Simulation summary

At the PBEsol+DMFT level, V3Mo3Sb2 (R32) shows a largest lasting moment of a d shell in the paramagnet of 0.181 μB, a largest instantaneous moment of a d shell of 1.888 μB and a mass enhancement of the quasiparticles of 1.220. At the DFT (PBEsol) level, the point defect Zr_Sb in famatinite Cu3SbS4 (I-42m) (1 in 4) shows a density of states within about 0.4 eV of the Fermi level of 0.391 states/eV per atom. According to EV93, W2CoPt(100) (I4/mmm) (5.6 Å film) has a work function of 3.97 eV. According to EAM (force field), Mg5Zr4 (I4/mmm) has an elastic constant C44 of 53.10 GPa, a Poisson's ratio (Hill average) of 0.345, a longitudinal speed of sound in a polycrystal of 5.362 km/s, a transverse speed of sound in a polycrystal of 2.607 km/s and an elastic Debye temperature of 311.6 K. At the HLE17 level, Zr2Ti2BiSb(100) (I4mm) (6.0 Å film) shows a work function of 4.15 eV. According to HSE06 hybrid DFT, the point defect Sr_Ba in Ba3Pt4Sn4 (I-42m) (1 in 9) (remark: doubtful: it includes the strain energy of another functional's geometry) has a substitution energy of -0.01 eV. At the PET-MAD-S 1.6 (machine-learned potential) level, Ti6RhCu(100) (I4/mmm) (6.4 Å film) shows a surface energy of 2.09 J/m2. In the lab, CdSnP2 (I-42d) shows a band gap of 1.17 eV (chalcopyrite, direct, lowest interband transition A). At the HSE06 hybrid DFT level, chalcopyrite CdSnP2 (I-42d) shows a computed widest gap near the Fermi level of 1.245 eV and a computed gap between filled and empty levels of 1.245 eV. According to PET-OMat-S (machine-learned potential), Ba4Pd4Li3AgZn4 (R3m) has an elastic Debye temperature of 173.1 K. At the HISS level, the point defect Te_Ag× (site 1 of 3) in Ag5BiTe6 (C2/m) (36-atom cell) shows a density of states within about 0.4 eV of the Fermi level of 0.450 states/eV per atom. At the SCAN+rVV10 level, the point defect Pb_Ca× in Sr2CaPbSe4 (P2/m) (32-atom cell, from the pure elements) (remark: doubtful: it includes the strain energy of another functional's geometry) shows a defect formation energy of 3.47 eV. At the HSEsol level, the point defect v_Ca× in Ca2PdAl3 (R-3m) (24-atom cell) shows a density of states within about 0.4 eV of the Fermi level of 0.388 states/eV per atom. According to r2SCAN meta-GGA, the (100) surface of Cd3Zn3S4Se2 (C2) (6.0 Å film) has an ionization energy of 6.11 eV. At the r2SCAN meta-GGA level, Na2LiRhCl6 (R3) shows a computed widest gap near the Fermi level of 2.312 eV and a computed gap between filled and empty levels of 2.312 eV. According to r²SCAN+D3(BJ), a sheet of Sc2CF2 (R-3m) (3 layers) has an electron affinity of 3.79 eV. At the BEEF-vdW level, ScRu4Sn6 (I-42m) shows a density of states within about 0.4 eV of the Fermi level of 0.598 states/eV per atom. According to SOGGA, CuAl2Se4(101) (I-42m) (9.5 Å film) has a surface energy of 0.63 J/m2. According to DFT (PBEsol), Pb4S3Te (Fmmm) has a volume of 27.6 Å³/atom. According to HSE06 hybrid DFT, Te substituting for As (site 3 of 5) in In3Al3PAs5 (Pm) (1 in 10) (remark: doubtful: it includes the strain energy of another functional's geometry) has a substitution energy of 1.25 eV. According to r²SCAN+D3(BJ)-ATM+SOC, the (100) surface of Au2Cu2SnSb (I4mm) (8.3 Å film) (remark: doubtful) has a density of states within about 0.2 eV of the Fermi level of 0.335 states/eV per atom. Measurements on bulk Bi2Te2Se (kawazulite, rhombohedral tetradymite-type, R-3m) find a band gap of 0.3 eV (single crystal, 295 K, infrared reflectance with Kramers-Kronig analysis). At the HSE06 hybrid DFT level, Bi2Te2Se(010) (P2_1/m) (8.7 Å film) (remark: doubtful: the cells may differ in a second way, such as a distortion that only some of them made, so their differences needn't come from the stated change) shows a computed smallest direct gap of 1.198 eV. At the r2SCAN meta-GGA level, Sc4AsTe3Se (Cm) shows a mean distance from Se to its 5 nearest neighbours of 2.835 Å and a mean distance from Te to its 5 nearest neighbours of 2.936 Å. According to HSE06 hybrid DFT, Ra2PdO3(001) (Immm) (6.7 Å film) has a computed smallest direct gap of 2.026 eV. According to r2SCAN meta-GGA, SrZn2P2 (I4/mmm) has a volume of 20.0 Å³/atom.